DFT results

Compound, Symmetry, Functional, Volume per atom [Å³ per atom], experiment
GeAsSe, Pnna, HSEsol, 25.8, volume 24.94 Å³/atom (diffraction)
B2 IrLu, -, DFT (r2SCAN), 18.6, volume 18.50 Å³/atom (diffraction)
cesium iridium gold arsenide (CsIrAuAs), "P4/nmm, No. 129", DFT (r2SCAN), 26.7, -
Ir9Ca5B2Sb2, "P-6m2, No. 187", DFT-PBE, 17.5, -
Mn2FeRuGe2, P-4m2, DFT (r2SCAN), 14.9, -
rubidium silicofluoride (Rb2SiF6), "Fm-3m, No. 225", r2SCAN+rVV10, 15.9, -
VSiO9P2, "P4/ncc, No. 130", r2SCAN+U, 12.0, volume 12.02 Å³/atom (diffraction)
KNaCaSn, P-3m1, DFT (r2SCAN), 36.4, -